- InSe3 (indium selenide) (P1), Bi incorporated on the Se sublattice (site 6 of 6), dopant: Bi, 4.17%: r²SCAN+D3(BJ) a-axis lattice constant 4.087 Å, length of lattice vector b 7.074 Å, unit-cell edge length c 8.958 Å, ⟨dNN⟩ (dopant site, 2-fold coordination) 2.714 Å, relative change in volume per atom 1.031 %
- Bi2Sb4STe8 (Cm): HSE06+D3 a-axis lattice constant 20.67 Å, length of lattice vector b 4.247 Å, unit-cell edge length c 14.20 Å, crystallographic density Dx 6.747 g cm⁻³, ⟨dNN⟩ 2.970 Å, interaxial angle β in the conventional cell 129.4 °
- IrO2 (Pa-3), Se substituting for Ir, 12.5% Se: r²SCAN a-axis lattice constant 4.896 Å, ⟨dNN⟩ (dopant site, 6-fold coordination) 2.029 Å, relative change in volume per atom 0.957 %
- Cu8Zn4Sn4TeS11Se4 (P1): HSE06 a-axis lattice constant 7.880 Å, length of lattice vector b 10.39 Å, unit-cell edge length c 10.40 Å
- Zr10Si7 (zirconium silicide) (P-31m), Ti incorporated on the Zr sublattice (site 1 of 3), 1-in-30 replacement: r²SCAN a-axis lattice constant 8.088 Å, unit-cell edge length c 5.645 Å, ⟨dNN⟩ (dopant site, 8-fold coordination) 2.802 Å, relative change in volume per atom -0.683 %
- HfCoGe2 (hafnium cobalt germanide) (P4/nmm): r²SCAN a-axis lattice constant 3.773 Å, unit-cell edge length c 8.773 Å, crystallographic density Dx 10.18 g cm⁻³, ⟨dNN⟩ 2.536 Å, minimum interatomic distance 2.342 Å
- perovskite SrFeO3, Mn incorporated on the Fe sublattice, 1-in-8 replacement: r²SCAN a-axis lattice constant 3.827 Å, ⟨dNN⟩ (dopant site, 6-fold coordination) 1.916 Å, relative change in volume per atom -0.067 %
- NiCuGa4 intermetallic (Fmmm), Zn incorporated on the Ni sublattice, 1-in-4 replacement: r²SCAN (remark: doubtful: the k-mesh, or the interpolation on it, may be too coarse) a-axis lattice constant 8.566 Å, length of lattice vector b 8.425 Å, unit-cell edge length c 9.934 Å
- alpha-WO3 (P4/nmm), Rh incorporated on the W sublattice, 1-in-8 replacement: r²SCAN a-axis lattice constant 5.301 Å, unit-cell edge length c 3.952 Å, ⟨dNN⟩ (dopant site, 5-fold coordination) 1.872 Å, relative change in volume per atom -0.422 %
- HfSn2PtS8 (C2/m), In substituting for Sn, 1 in 4: r²SCAN a-axis lattice constant 12.50 Å, length of lattice vector b 7.454 Å, unit-cell edge length c 7.036 Å, ⟨dNN⟩ (dopant site, 6-fold coordination) 2.621 Å, relative change in volume per atom 0.347 %
- SrTe2 (strontium telluride) (Pnma): r²SCAN a-axis lattice constant 8.100 Å, length of lattice vector b 4.445 Å, unit-cell edge length c 11.23 Å
- double perovskite Ca2CoTeO6: r²SCAN a-axis lattice constant 5.433 Å, length of lattice vector b 5.601 Å, unit-cell edge length c 9.405 Å; vs measured: a = 5.457 Å (295 K, X-ray and neutron powder diffraction, on the paper's own axes)
- Ba2FeNbO6 (Fm-3m): HSE06 (remark: not the ground state) a-axis lattice constant 8.087 Å, crystallographic density Dx 6.522 g cm⁻³, ⟨dNN⟩ 2.170 Å, average distance between Ba and its 12 nearest neighbours 2.859 Å
- In4Ga3P6As (R3m), Ge incorporated on the Ga sublattice (site 1 of 3), 1-in-9 replacement: r²SCAN a-axis lattice constant 4.077 Å, unit-cell edge length c 69.73 Å, ⟨dNN⟩ (dopant site, 4-fold coordination) 2.482 Å, relative change in volume per atom 0.718 %
- TaNb2C2 (R-3m), V substituting for Nb, 1 in 14: r²SCAN a-axis lattice constant 3.143 Å, unit-cell edge length c 22.39 Å, ⟨dNN⟩ (dopant site, 3-fold coordination) 2.067 Å, relative change in volume per atom -0.909 %
- Cd3SSe2 (P31m), N incorporated on the Se sublattice (site 2 of 2), dopant: N, 25%: r²SCAN a-axis lattice constant 7.121 Å, unit-cell edge length c 6.884 Å, ⟨dNN⟩ (dopant site, 4-fold coordination) 2.177 Å, relative change in volume per atom -9.349 %